Computed values

| Crystal | Space group | Case | Theory | Remark | Result | measured |
|---|---|---|---|---|---|---|
| CoPt4Pd3Si8 | Pm | +1.2% uniaxial strain along [100] | DFT (LDA) | - | DOS near E_F (about ±0.4 eV) 0.259 states/eV per atom | - |
| Ba2LaNbO6 | C2/m | -3% biaxial strain in (100), no Poisson relaxation | r²SCAN+rVV10 | - | computed band gap 3.65 eV | - |
| ordered Ta0.5Nb0.5As0.5P0.5 | Imm2 | -3.6% biaxial strain in (010), no Poisson relaxation | DFT (LDA) | - | computed band gap 0.00 eV | - |
| LiPb2LaTi4O12 | I4/mmm | - | r²SCAN0 | - | computed E_g (direct) 4.374 eV | - |
| HfNbTi2O8 | Pmmm | -1% biaxial strain in the (100) plane | DFT-PBE | - | net magnetization 0.03 μB/atom | - |
| MgScSe2I | I-4m2 | sheared by +0.75% between the [001] and [100] axes | DFT-PBEsol | - | lowest q = 0 optical phonon frequency ν_opt (minus sign if imaginary) 34.52 cm^-1; mean high-frequency relative permittivity 5.927; orientationally averaged refractive index in the long-wavelength limit 2.434 | - |
| Ni4GeSi3 | R3 | +0.5% biaxial strain in the (0001) plane | DFT (LDA) | - | average volume per atom 11.2 Å3/atom | - |
| MgHgCd3S5 | R3m | - | PET-OMat-S (machine-learned potential) | - | bulk modulus B 53 GPa | - |
| PtNi3Ge4 | Pmc2_1 | uniaxial strain ∥ [100]: +4.5%, transverse dimensions constant | SevenNet-0 (machine-learned potential) | - | strain energy per atom 13.51 meV/atom; uniaxial tensile stress (negative in compression) 6.561 GPa | - |
| ordered ZnSi0.5Ge0.5P2 | Pc | - | B3LYP | - | computed band gap 2.36 eV | - |
| M'-YTaO4 | P2/c | -2.25% (001) biaxial strain | DFT-PBEsol | - | strain energy per atom 11.98 meV/atom; direction-averaged in-plane stress σ_ip (positive for tension) -7.016 GPa | - |
| ordered Ba0.5Sr0.5GeO3 | P4/mmm | - | rigid-ion Morse (force field) | - | Voigt–Reuss–Hill shear modulus 101.0 GPa; Young's modulus E in the Hill approximation 258.1 GPa; c11 264.9 GPa; c12 162.4 GPa; c13 158.0 GPa; c33 258.7 GPa | - |
| Fe3O4 | Fd-3m | +0.8% (110) biaxial strain | PET-OMat-S (machine-learned potential) | not the ground state | average volume per atom 11.5 Å3/atom | unstrained Fe3O4 (Fd-3m): volume 10.50 Å³/atom (diffraction) |
| AgCuSn | I4mm | under 16 GPa pressure | r²SCAN+SOC | - | DOS near E_F (about ±0.2 eV) 0.235 states/eV per atom; avg. Fermi velocity v_F 11.17 10⁵ m/s | - |
| LiInO2 | P6_3/mmc | - | GW (G0W0@PBE) | - | computed band gap 3.37 eV | LiInO2 (I41/amd): optical gap 4.0 eV (from a Tauc plot, at an unstated temperature, by diffuse reflectance, on a powder) |
| 2H-AgGaO2 | - | - | DFT-PBEsol | - | theoretical density 7.293 g/cc; mean nearest-neighbor separation 2.018 Å; a 2.988 Å; unit-cell edge length c 12.34 Å; mean distance between the gallium site and the 6 closest atoms 1.998 Å | - |